According to DFT (r2SCAN), AlIn₂Se₂S₂ (#12) has a mean interatomic distance between indium and its 6 nearest neighbouring atoms of 2.752 Å and a mean interatomic distance between aluminum and its 6 nearest neighbouring atoms of 2.556 Å.
According to MACE-MPA-0 (machine-learned potential), BaSrPt₂Ge₆ (#38) has a ΔH_f of -0.6 eV per atom.
At the hybrid DFT (HSE06) level, lutetium tantalate (#13) (+2.4% uniaxial strain along [010]) shows a volume of 13 Å^3/atom. Experiment gives unstrained LuTaO4 (P2/c) a volume of 11.92 Å³/atom (diffraction).
According to G0W0+BSE, ZnPbF₆ (#148) (+3% uniaxial strain along [1-100]) has an exciton binding energy (lowest direct state) of 0.988 eV and a n_BSE(589 nm) of 1.577.
At the DFT (r2SCAN) level, NbMoPt6Zn4 (I4/mmm) shows a volume of 15 Å^3/atom.
According to DFT (r2SCAN), HfPb₂ (#11) has a volume of 25 Å^3/atom.
At the HSEsol level, ω-niobium (#191) (+1.5% uniaxial strain along [1-100]) shows a computed E_gap of 0.0 eV. In experiments on unstrained Nb (Im-3m), the band gap is 0 eV (a metal, no gap).
At the MACE-MPA-0+D3(BJ) (machine-learned potential) level, lanthanum dititanate (#12) shows a polycrystalline shear modulus in the Voigt-Reuss-Hill approximation of 21.26 GPa, a VRH Young's modulus of 59.26 GPa, a Poisson's ratio (Voigt–Reuss–Hill average) of 0.394, a v_L (polycrystal) of 5.236 km s⁻¹, a polycrystalline shear wave velocity of 2.193 km s⁻¹ and an elastic Debye temperature θ_D of 289.6 K.
According to rVV10, ZrSnS2Se2 (Pm) has a polycrystalline shear modulus in the Voigt-Reuss-Hill approximation of 14.07 GPa, a VRH Young's modulus of 36.32 GPa and a Poisson's ratio (Voigt–Reuss–Hill average) of 0.290.
According to DFT (r2SCAN), Lu2Pd2Ge (Immm) has a volume of 19 Å^3/atom.
According to DFT (r2SCAN), InGa₂P₂As (#119) (at 2 GPa) has a unit-cell parameter a of 3.968 Å, a lattice constant c of 16.96 Å, a density of 4.863 g/cm3, an average nearest-neighbor distance ⟨d_NN⟩ of 2.403 Å, a distance from indium to the closest atom in its first coordination shell of 2.513 Å and a largest In–ligand distance in the first coordination shell of 2.513 Å.
According to DFT (PBEsol), HfZr2O6 (Cm) has an ε_s of 23.
According to DFT (r2SCAN), Zr₂VB₄ (#71) (+1.2% biaxial strain in the (001) plane) has a largest B–ligand distance in the first coordination shell of 1.793 Å and an ε_⊥ (normal to the (001) plane) of -0.946 %.
At the DFT (PBEsol) level, Hf₂N₂S (#164) (+0.75% uniaxial strain along [0001]) shows a volume of 14 Å^3/atom.
At the PBEsol+DMFT level, VRu₂ (#71) (-1.6% biaxial strain in the (100) plane) shows a largest long-lived d-shell local moment in the paramagnetic state of 0.318 Bohr magnetons, a maximum equal-time d-shell moment of 1.855 Bohr magnetons and a quasiparticle mass enhancement of 1.263.
At the PET-OMat-S+D3(BJ) (machine-learned potential) level, Zn₂Cd₂Se₂TeS (#1) (remark: without LO-TO splitting) shows a maximum zone-center phonon frequency (no LO-TO splitting) of 291 1/cm.
According to WC, V₄ZnAlC₂ (#187) (on the lattice of V4AuAlC2) has an electronic DOS in a window of about ±0.2 eV centered on the Fermi energy of 0.585 states/eV per atom.
At the rMS-RPBEl level, PdNi₂Al (#123) shows a magnetic moment per atom of 0.2 μB per atom.
According to hybrid DFT (HSE06), GaAlB₂Sb₄ (#25) has a computed E_gap of 0.5 eV.
At the optPBE-vdW level, GaAl₃As₃Sb (#160) shows a volume of 25 Å^3/atom.
At the DD-RSH-CAM level, yttrium pyrogermanate (#12) (-1% biaxial strain in the (001) plane) shows a computed E_gap of 8.0 eV.
At the CAM-B3LYP level, mercuric oxide (#160) shows a computed direct band gap of 1.849 eV.
According to hybrid DFT (HSE06), VWRhAg (Pmmm) has a compression modulus of 242 GPa.
According to PET-OMat-S (machine-learned potential), ScRh₂PtB (#123) has a lowest q = 0 optical phonon frequency ν_opt (minus sign if imaginary) of 85.25 1/cm.